Calculated properties

Compound; Space group; Case; Theory; Result; observed
As2 S1 Sc3; No. 164; -; r2SCAN; "cell parameter a 3.820 angstrom; length of lattice vector c 9.342 angstrom; ρ 4.455 g cm⁻³; average nearest-neighbor distance 2.692 angstrom"; -
CdI2-type silicon disulfide; -; at a pressure of 4 GPa; HSE06+D3; "cell parameter a 3.222 angstrom; length of lattice vector c 5.505 angstrom; ρ 3.094 g cm⁻³; average nearest-neighbor distance 2.270 angstrom; shortest S nearest-neighbour distance 2.270 angstrom; distance from S to its farthest first-shell neighbor 2.270 angstrom"; SiS2 (orthorhombic, Ibam) at ambient pressure: density 2.04 g/cm³
scandium titanium indium oxide Sc2TiInO6; No. 146; at a pressure of 4 GPa; r2SCAN; "cell parameter a 5.307 angstrom; length of lattice vector c 14.20 angstrom; ρ 5.014 g cm⁻³; average nearest-neighbor distance 2.041 angstrom; shortest Sc nearest-neighbour distance 2.057 angstrom; distance from Sc to its farthest first-shell neighbor 2.194 angstrom"; -
full-Heusler MnCo2Al; -; -; r2SCAN; "cell parameter a 5.662 angstrom; ρ 7.311 g cm⁻³; average nearest-neighbor distance 2.452 angstrom"; a = 5.765 Å (polycrystal, 295 K, X-ray diffraction)
Ba1 La1 Nb1 O6 Zn1; No. 1; -2% uniaxial deformation along [001]; PBEsol; "cell parameter a 5.675 angstrom; cell length b 5.677 angstrom; length of lattice vector c 5.573 angstrom; ρ 6.793 g cm⁻³; average nearest-neighbor distance 2.094 angstrom; shortest Ba nearest-neighbour distance 2.600 angstrom"; -
intermetallic Fe2CoPt3; No. 65; at a pressure of 5 GPa; r2SCAN; "cell parameter a 3.805 angstrom; cell length b 11.46 angstrom; length of lattice vector c 7.406 angstrom; ρ 15.55 g cm⁻³; average nearest-neighbor distance 2.644 angstrom; shortest Pt nearest-neighbour distance 2.632 angstrom"; -
intermetallic LaAuPb; No. 186; -; r2SCAN; "cell parameter a 4.875 angstrom; length of lattice vector c 7.972 angstrom; ρ 10.99 g cm⁻³; average nearest-neighbor distance 3.000 angstrom; shortest Au nearest-neighbour distance 2.919 angstrom; distance from Au to its farthest first-shell neighbor 3.215 angstrom"; -
intermetallic TaW5Mo4; No. 123; +1.5% (001) biaxial strain; r2SCAN; "cell parameter a 3.221 angstrom; length of lattice vector c 15.75 angstrom; ρ 15.08 g cm⁻³; average nearest-neighbor distance 2.761 angstrom; shortest W nearest-neighbour distance 2.751 angstrom; distance from W to its farthest first-shell neighbor 2.804 angstrom"; -
Cd1 Cu2 Se2 Si1 Te2; No. 5; -2% uniaxial deformation along [001]; HSE06; "cell parameter a 12.82 angstrom; cell length b 6.006 angstrom; length of lattice vector c 5.826 angstrom; ρ 5.601 g cm⁻³; average nearest-neighbor distance 2.442 angstrom; shortest Te nearest-neighbour distance 2.522 angstrom"; -
strontium zinc oxide SrZn2O3; No. 71; -; HSE06; "cell parameter a 3.325 angstrom; cell length b 4.275 angstrom; length of lattice vector c 10.44 angstrom; ρ 5.962 g cm⁻³; average nearest-neighbor distance 2.106 angstrom"; -
barium zinc sulfide Ba2ZnS3; No. 62; -0.8% (001) biaxial strain; HSE06; "cell parameter a 11.97 angstrom; cell length b 4.186 angstrom; length of lattice vector c 12.74 angstrom; ρ 4.537 g cm⁻³; average nearest-neighbor distance 2.626 angstrom; shortest S nearest-neighbour distance 2.321 angstrom"; "Ba2ZnS3 (Pnma): a = 12.05, b = 4.21, c = 12.65 Å (diffraction, on the paper's own axes); unstrained Ba2ZnS3 (orthorhombic, Pnma): density 4.5 g/cm³ (experimental)"
intermetallic W3MoCu2Al10; No. 123; -; PBEsol; "cell parameter a 5.303 angstrom; length of lattice vector c 8.207 angstrom; ρ 7.513 g cm⁻³; average nearest-neighbor distance 2.652 angstrom"; -
tantala; No. 55; -2% uniaxial deformation along [100]; r2SCAN; "cell parameter a 5.529 angstrom; cell length b 12.22 angstrom; length of lattice vector c 3.563 angstrom; ρ 6.093 g cm⁻³; average nearest-neighbor distance 1.863 angstrom; shortest O nearest-neighbour distance 1.818 angstrom"; unstrained Ta2O5 (phase not stated): density 8.2 g/cm³ (given as specific gravity)
intermetallic Nb8In; No. 139; -; r2SCAN; "cell parameter a 9.913 angstrom; length of lattice vector c 3.381 angstrom; ρ 8.578 g cm⁻³; average nearest-neighbor distance 2.838 angstrom"; -
Ti3AlN2 MAX phase; -; -; r2SCAN; "cell parameter a 2.981 angstrom; length of lattice vector c 18.48 angstrom; ρ 4.637 g cm⁻³; average nearest-neighbor distance 2.202 angstrom"; -
intermetallic Ti2Co4GaAl; No. 123; ordering with P4/mmm symmetry, 67% of pairs unlike; r2SCAN; "cell parameter a 4.089 angstrom; length of lattice vector c 5.874 angstrom; ρ 7.239 g cm⁻³; average nearest-neighbor distance 2.514 angstrom"; -
Rb2GeClBr5; I4mm; -; HSE06; "cell parameter a 7.522 angstrom; length of lattice vector c 10.57 angstrom; ρ 3.767 g cm⁻³; average nearest-neighbor distance 2.723 angstrom; shortest Ge nearest-neighbour distance 2.298 angstrom; distance from Ge to its farthest first-shell neighbor 2.489 angstrom"; -
indium(III) antimonide; No. 53; -; r2SCAN; "cell parameter a 5.810 angstrom; cell length b 24.56 angstrom; length of lattice vector c 3.158 angstrom; ρ 6.975 g cm⁻³; average nearest-neighbor distance 3.029 angstrom; shortest Sb nearest-neighbour distance 3.022 angstrom"; InSb (F-43m): density 5.77 g/cm³ (300 K)
Al1 In4 P4 Sb1; No. 44; -3% (001) biaxial strain; r2SCAN; "cell parameter a 4.076 angstrom; cell length b 4.076 angstrom; length of lattice vector c 30.64 angstrom; ρ 4.775 g cm⁻³; average nearest-neighbor distance 2.518 angstrom; shortest Al nearest-neighbour distance 2.401 angstrom"; -
calcium cadmium niobium oxide CaCdNb4O12; No. 12; -; HSE06; "cell parameter a 11.12 angstrom; cell length b 9.105 angstrom; length of lattice vector c 5.250 angstrom; ρ 5.070 g cm⁻³; average nearest-neighbor distance 2.011 angstrom; β (conventional cell) 118.1 °"; -
fluorite-type PtSn2; Fm-3m; +0.75% biaxial strain in the (111) plane; r2SCAN; "cell parameter a 6.498 angstrom; ρ 10.47 g cm⁻³; average nearest-neighbor distance 2.794 angstrom; shortest Pt nearest-neighbour distance 2.794 angstrom; distance from Pt to its farthest first-shell neighbor 2.820 angstrom; out-of-plane strain normal to (111) -0.874 %"; unstrained PtSn2 (fluorite, Fm-3m): a = 6.42 Å (298 K)
stannite-type Cu2HgSnS4; -; -; r2SCAN; "cell parameter a 5.589 angstrom; length of lattice vector c 10.93 angstrom; ρ 5.590 g cm⁻³; average nearest-neighbor distance 2.358 angstrom; shortest Cu nearest-neighbour distance 2.308 angstrom; distance from Cu to its farthest first-shell neighbor 2.308 angstrom"; a = 5.58 Å (tetragonal), density 5.66 g/cm³ (tetragonal, X-ray density)
titanium manganese rhodium germanide TiMnRhGe; No. 216; -; r2SCAN; "cell parameter a 5.942 angstrom; ρ 8.813 g cm⁻³; average nearest-neighbor distance 2.573 angstrom"; -
Sr2Cu3O5; Cmmm; +1% biaxial strain in the (010) plane; r2SCAN; "cell parameter a 3.955 angstrom; cell length b 19.19 angstrom; length of lattice vector c 3.508 angstrom; ρ 5.561 g cm⁻³; average nearest-neighbor distance 2.044 angstrom; shortest Sr nearest-neighbour distance 2.618 angstrom"; Sr2Cu3O5 (Cmmm): a = 3.929 Å (290 K, powder X-ray diffraction, on the paper's own axes)